Calculated properties

PBEsol run on MgLiCuSnS₄ (space group I4̄) finished: harmonic average of the effective mass of holes over crystal directions = 0.638 m_e, VRH shear modulus G = 20.46 GPa, Hill-averaged Young's modulus = 54.48 GPa, highest zone-center phonon frequency of the computed cell = 389.0 cm-1, enthalpy of mixing ΔH_mix from the I4̄2m end members MgCu₂SnS₄ and MgLi₂SnS₄ = 1.420 meV atom⁻¹, Voigt-Reuss-Hill Poisson ratio ν_VRH = 0.331
PBEsol run on RbBaSrO6I (space group R3) (remark: without LO-TO splitting) finished: highest Γ-point phonon frequency = 672 cm-1
r2SCAN run on Mg₂PdIn (space group P4/mmm) finished: mass density = 6.047 g/cm^3, average nearest-neighbor distance = 2.912 Å, cell length a = 4.421 Å, unit cell dimension c = 3.792 Å, mean Pd-site bond distance (CN = 14) = 3.099 Å
WC run on LiBaSb (space group P6̄m2) finished: harmonic average of the effective mass of holes over crystal directions = 0.147 m_e
HSE06 run on cubic CdSe (space group F4̄3m), -0.8% axial strain in the [111] direction finished: theoretical lowest direct band-gap energy E_dir = 1.484 eV [experiment: unstrained CdSe (sphalerite, F-43m): band gap = 1.7 eV (300 K, direct)]
r2SCAN+D3(BJ)-ATM+SOC run on Au2ZnGa2 (space group P-3m1), on the lattice of Pt2ZnGa2 finished: mean density of states in a window of roughly ±0.2 eV centred on E_F = 0.259 states/eV per atom
PET-OMAD-S (machine-learned potential) run on alpha′-Ag₃In, -1% axial strain in the [111] direction finished: frequency of the lowest Γ-point optical mode (negative values denote imaginary frequencies) = 90.77 cm-1
r2SCAN run on La₂SnN (space group R3̄m) finished: theoretical energy gap = 0.00 eV
r2SCAN+D3(BJ) run on trigonal BaSi₂, pressure: 2 GPa finished: average volume per atom = 24.4 Å^3/atom [experiment: BaSi2 (P-3m1) at ambient pressure: volume = 25.20 Å³/atom (diffraction)]
PBEsol run on CsIF (space group I4/mmm) finished: elastic stiffness constant C13 = 14.28 GPa, elastic stiffness constant C33 = 60.76 GPa, elastic stiffness constant C44 = 3.87 GPa, Voigt-Reuss-Hill Poisson ratio ν_VRH = 0.335, v_L (polycrystal) = 2.430 km/s, polycrystalline shear wave velocity = 1.211 km/s
PBEsol run on Hf3Ti2In (space group Cmmm), at 1.5 GPa finished: average volume per atom = 19.5 Å^3/atom
PBEsol run on Cs2AuBr (space group P4/mmm) finished: ΔE_f = -1.03 eV atom⁻¹
HSEsol run on RbCrF₆ (space group R3̄), biaxially strained by -3.6% in the (0001) plane finished: max. atomic spin moment m_s = 0.885 μB, energy difference ΔE with respect to the unstrained lattice = 4.114 meV atom⁻¹, direction-averaged in-plane stress σ_ip (positive for tension) = -1.385 GPa
PET-OMat-S (machine-learned potential) run on CuIr₃ (space group Cmmm), +1.2% axial strain in the [100] direction finished: average volume per atom = 14.1 Å^3/atom
r2SCAN run on CdPb₃SSeTe₂ (space group Cm) finished: effective mass of electrons = 0.27 m_e
PBEsol run on AgInSnTeSe₃ (space group P1) finished: polycrystalline shear wave velocity = 1.585 km/s, Debye temperature from elastic constants = 171.7 K, harmonic average of the effective mass of holes over crystal directions = 0.124 m_e
r2SCAN+rVV10+SOC run on Y2Al (space group I4/mcm) finished: mean density of states in a window of roughly ±0.2 eV centred on E_F = 1.356 states/eV per atom
vdW-DF3-opt2 run on CaN₂Cl₂ (space group C2/m) finished: average volume per atom = 25.2 Å^3/atom
r2SCAN run on Ag₂Pb₂Se₃ (space group C2/m) (remark: without LO-TO splitting) finished: highest Γ-point phonon frequency = 166 cm-1
PET-OMat-S (machine-learned potential) run on Pd₄Au (space group C2/m) finished: average volume per atom = 15.8 Å^3/atom
r2SCAN run on LuZr2N3 (space group P-3m1) finished: average volume per atom = 12.4 Å^3/atom
PET-MAD-S 1.6+D3(BJ) (machine-learned potential) run on Ag₂CdGeS₄ (space group I4̄2m), with the lattice vectors of Ag₂CdSnS₄ (remark: without LO-TO splitting) finished: highest Γ-point phonon frequency = 335 cm-1
r2SCAN run on CaGeF₆ (space group Fm3̄m) finished: average nearest-neighbor distance = 1.853 Å, cell length a = 8.082 Å, smallest separation between any calcium atom and another atom = 2.244 Å [experiment: a = 7.96 Å (ordered ReO3 type, high-temperature form, at or above 390 K)]
r2SCAN run on TiSiC₂ (space group Pmn2₁) finished: effective mass of electrons = 0.55 m_e